We ran r2SCAN meta-GGA on AgTaO3 (R-3c) and found that its energy of formation is -2.23 eV/atom.
As measured, unstrained Mg2SiO4 (Fd-3m) has a volume of 9.36 Å³/atom (diffraction). We ran r2SCAN meta-GGA on spinel magnesium orthosilicate ((110) plane strained biaxially by +3%) and found that its volume is 9.8 Å³/atom.
We ran r2SCAN meta-GGA on tetragonal Sn4InCo (P4/mmm) and found that its density of states within about 0.2 eV of the Fermi level is 0.588 states/eV per atom, its Drude plasma energy (mean over directions) is 4.933 eV, its Drude plasma energy (in the basal plane) is 5.024 eV, its Drude plasma energy (along c) is 4.746 eV, its resistivity times mean free path, ρλ (mean over directions) is 14.07 10⁻¹⁶ Ω m² and its resistivity times mean free path, ρλ (in the basal plane) is 14.22 10⁻¹⁶ Ω m².
When cubic Pb2Rh (Fm-3m) is calculated with r2SCAN meta-GGA, the density is 11.87 g/cm³, the mean distance to the nearest neighbour is 2.864 Å, the lattice constant a is 6.615 Å and the mean distance from the Pb site to its 4 nearest neighbours is 2.864 Å.
When Zn2Y2Cu2As3P (Cm) (-2% biaxial strain in the (001) plane) is calculated with DFT (PBEsol), the energy relative to the unstrained cell is 4.234 meV/atom and the mean in-plane stress, positive in tension is -1.974 GPa.
When CdZn4O5 (R3m) is calculated with DD-r²SCANH, the calculated smallest direct gap is 2.218 eV.
When orthorhombic Ti2HfN2 (Immm) is calculated with HSE06 hybrid DFT (remark: without LO-TO splitting), the top optical phonon is 627 cm-1.
When CdZn3Te4 (R3m) is calculated with GW (G₀W₀@r²SCAN), the calculated band gap is 2.03 eV.
We ran HSE06 hybrid DFT on half-Heusler SnIrNb (under biaxial strain of +1.6% in the (001) plane, other dimensions fixed) and found that its calculated smallest direct gap is 1.738 eV.
When W3S8O (Cmmm) (at 6 GPa) is calculated with DFT (PBEsol), the density of states within about 0.4 eV of the Fermi level is 0.518 states/eV per atom.
When tetragonal GaInCu2S4 (I-42m) is calculated with r²SCAN+D3(BJ)-ATM, the calculated smallest direct gap is 0.634 eV.
We ran DFT (PBEsol) on tetragonal Zn4BaGe2Si (P4/mmm) and found that its volume is 19.1 Å³/atom.
When tetragonal Ni4AuPdRh2Ge4 (I4mm) ((001) plane strained biaxially by +0.8%) is calculated with DFT (PBEsol) (remark: without LO-TO splitting), the top optical phonon is 311 cm-1.
When monoclinic BiAu2In (Pm) is calculated with HSE06 hybrid DFT (remark: doubtful: it relaxed to a cell whose proportions differ from the given one's by over 8%), the energy of formation is -0.10 eV/atom.
When tetragonal SnInMg6 (P4/mmm) is calculated with DFT-LDA, the density of states within about 0.2 eV of the Fermi level is 0.409 states/eV per atom.
In the lab, BaF2 (Pnma) shows a bulk modulus of 51 GPa (PbCl2 type). We ran r2SCAN meta-GGA on PbCl2-type barium fluoride and found that its bulk modulus is 62 GPa.
We ran r2SCAN meta-GGA on trigonal B2Al4P3As3 (P3m1) and found that its lowest optical phonon at the zone centre (negative if imaginary) is 51.58 cm⁻¹.
When monoclinic BiLaCs2Te4 (P2/m) is calculated with r2SCAN meta-GGA, the mean distance from the Te site to its 3 nearest neighbours is 3.226 Å.
When Mg2ZnO3 (Immm) is calculated with DFT (PBEsol), the static permittivity is 14.2.
When monoclinic InGaP2 (C2/m) is calculated with r2SCAN meta-GGA, the volume is 23.0 Å³/atom.
When Ba2CoAuN (P4/mmm) (at 3 GPa) is calculated with PBEsol+DMFT, the largest lasting moment of a d shell in the paramagnet is 0.792 μB, the largest instantaneous moment of a d shell is 1.667 μB and the mass enhancement of the quasiparticles is 2.047.
When orthorhombic ZnCu2SiS2Se2 (Fmm2) (pressurized to 2 GPa) is calculated with HSE06 hybrid DFT, the calculated smallest direct gap is 2.070 eV.
We ran HSE06 hybrid DFT on tetragonal AgCuTi4Zr6 (I4/mmm) (remark: without LO-TO splitting) and found that its top optical phonon is 233 cm-1.
We ran WC on cubic BiHgBaNa (F-43m) and found that its mean electron mass is 0.16 m_e.